Calculated properties

1. TaWMoRu [No. 216]: PBEsol lattice constant a 6.275 Å
2. TiNbO4 [No. 65]: PBEsol lattice constant a 6.620 Å, lattice constant b 6.754 Å, lattice constant c 2.956 Å, density 5.144 g/cm³, mean distance to the nearest neighbour 1.982 Å, shortest distance between two atoms 1.970 Å
3. LiFe6Ge4 [No. 166]: PBEsol lattice constant a 4.960 Å, lattice constant c 19.14 Å, density 7.725 g/cm³, mean distance to the nearest neighbour 2.426 Å, mean distance from Ge to its 6 nearest neighbours 2.462 Å; vs experiment: a = 5.052, c = 19.675 Å (powder X-ray diffraction); LiFe6Ge4 (monoclinic, C2/m): density = 7.1 g/cm³ (directly measured, not X-ray density)
4. CdHg2S3 [P3m1], In substituting for Cd, 1 in 4: PBE lattice constant a 4.249 Å, lattice constant c 10.40 Å, mean distance from the doped site to its 4 nearest neighbours 2.547 Å, change in volume per atom 1.355 %
5. C11b niobium disilicide [No. 139]: LDA lattice constant a 3.244 Å, lattice constant c 8.163 Å
6. WMoP2As2 [No. 8], Te_As center (5-fold site), 25% Te-doped: r2SCAN lattice constant a 11.63 Å, lattice constant b 3.225 Å, lattice constant c 5.321 Å, mean distance from the doped site to its 5 nearest neighbours 2.674 Å, change in volume per atom 4.364 %
7. BeNi3Al2 [No. 65]: PBE lattice constant a 4.017 Å, lattice constant b 12.01 Å, lattice constant c 2.771 Å, density 5.939 g/cm³, mean distance to the nearest neighbour 2.365 Å, shortest distance between two atoms 2.283 Å
8. HfPtSe4 [P-3m1], P substituting for Se (next to 3 Pt), 1 in 16: rev-vdW-DF2 lattice constant a 3.734 Å, lattice constant c 11.31 Å, mean distance from the doped site to its 3 nearest neighbours 2.382 Å, change in volume per atom -1.830 %
9. FeTeSe [No. 31]: PBEsol lattice constant a 3.702 Å, lattice constant b 4.944 Å, lattice constant c 5.939 Å, density 8.018 g/cm³, mean distance to the nearest neighbour 2.410 Å, shortest distance between two atoms 2.379 Å
10. SnMoSe4 [P-6m2], Sb substituting for Sn, 1 in 4: rev-vdW-DF2 lattice constant a 3.477 Å, lattice constant c 13.22 Å, mean distance from the doped site to its 6 nearest neighbours 2.787 Å, change in volume per atom 0.655 %
11. AgHgAsS3 [Cc], Li substituting for Hg, 16.7% Li: r2SCAN lattice constant a 6.646 Å, lattice constant b 11.36 Å, lattice constant c 7.831 Å, mean distance from the doped site to its 4 nearest neighbours 2.522 Å, change in volume per atom -1.986 %
12. WMoO6 [P4mm], Nb substituting for W, 1 in 4: PBE lattice constant a 5.352 Å, lattice constant c 4.081 Å, mean distance from the doped site to its 5 nearest neighbours 1.942 Å, change in volume per atom 1.175 %
13. L12 NbZn3: PBE lattice constant a 3.930 Å, density 7.905 g/cm³, mean distance to the nearest neighbour 2.779 Å, shortest distance between two atoms 2.779 Å; vs experiment: a = 3.934 Å (cubic, ordered Cu3Au-type arrangement, X-ray powder diffraction)
14. InGa3Se3S [No. 156], Al_In center, 1/4 substitution: PBE+D3(BJ) lattice constant a 3.779 Å, lattice constant c 15.91 Å, mean distance from the doped site to its 4 nearest neighbours 2.444 Å, change in volume per atom -0.988 %
15. GeSiO4 [No. 20], In_Ge center, 1/4 substitution: PBEsol lattice constant a 7.188 Å, lattice constant b 7.237 Å, lattice constant c 7.109 Å, mean distance from the doped site to its 4 nearest neighbours 2.022 Å, change in volume per atom 5.396 %
16. Hf2S3Se [No. 156]: r²SCAN+D3(BJ) lattice constant a 7.326 Å, lattice constant c 11.92 Å
17. WMoGeSi3 [P4mm]: PBEsol lattice constant a 3.227 Å, lattice constant c 7.921 Å, density 8.792 g/cm³, mean distance to the nearest neighbour 2.596 Å, shortest distance between two atoms 2.563 Å
18. LiNbO3-type zinc metatitanate: PBEsol lattice constant a 5.079 Å, lattice constant c 13.73 Å; vs experiment: a = 5.095, c = 13.718 Å (LiNbO3 type)
19. ScInN2 [No. 166], O_N center, biaxially strained by +1.2% in the (0001) plane ({111} in cubic notation), substituted fraction 1/14: PBEsol lattice constant a 3.291 Å, lattice constant c 15.54 Å, mean distance from the doped site to its 6 nearest neighbours 2.357 Å, change in volume per atom 0.538 %
20. InGaAsBi [No. 160]: PBEsol lattice constant a 4.390 Å, lattice constant c 21.46 Å
21. Ga5PAs4 [Cm], Hg substituting for Ga (site 3 of 5), 1 in 15: r2SCAN lattice constant a 13.26 Å, lattice constant b 3.979 Å, lattice constant c 9.781 Å, mean distance from the doped site to its 4 nearest neighbours 2.585 Å, change in volume per atom 1.315 %
22. Nb5S8 [C2/m]: PBE+D3(BJ) lattice constant a 24.94 Å, lattice constant b 3.247 Å, lattice constant c 5.719 Å, density 5.295 g/cm³, mean distance to the nearest neighbour 2.450 Å, β of the conventional cell 102.5 °
23. TaNb2MoAl12 [Pmmm], Ge substituting for Al (site 6 of 6), 8.33% Ge: r2SCAN lattice constant a 3.846 Å, lattice constant b 7.601 Å, lattice constant c 8.463 Å, mean distance from the doped site to its 12 nearest neighbours 2.832 Å, change in volume per atom -0.037 %
24. Ga3Al5As4Sb4 [No. 156], Be_Al center (site 4 of 5), 20% Be-doped: PBEsol lattice constant a 4.114 Å, lattice constant c 27.43 Å, mean distance from the doped site to its 4 nearest neighbours 2.388 Å, change in volume per atom -3.265 %